DFT results

| Compound | Symmetry | Case | observed | Method | Remark | Magnetic moment [μB per atom] |
|---|---|---|---|---|---|---|
| La4Rh6Ni6Si (lanthanum rhodium nickel silicide) | Im-3m | - | - | PBE | - | 0.14 |
| Co-Al-Cu compound CoAlCu2 | P4mm | - | - | PBE | - | 0.04 |
| PdNi | R-3m | - | - | LDA | - | 0.53 |
| CrO2 | P42nm | - | CrO2 (P42/mnm): saturation moment per atom = 0.67 μB (approximate) | LAK | not the ground state | 0.00 |
| Mn-Co-Ga-Pb compound Mn2Co4GaPb | R-3m | - | - | LDA | - | 1.16 |
| Ba2SrCr2O6 (barium strontium chromium oxide) | I4/mmm | - | - | r2SCAN | - | 0.55 |
| Ni-Fe compound NiFe | R-3m | (0001) biaxial strain, ε∥ = +1.5%, ε⊥ = 0 | unstrained Fe0.5Ni0.5 (alloy, Fm-3m): saturation moment per atom = 1.65 μB (magnetisation) | PBEsol | - | 1.58 |
| cadmium chromium sulfide thiospinel | - | - | saturation moment per atom = 0.793 μB (spinel, single crystal, 4.2 K, vapor transport grown) | r2SCAN | - | 0.86 |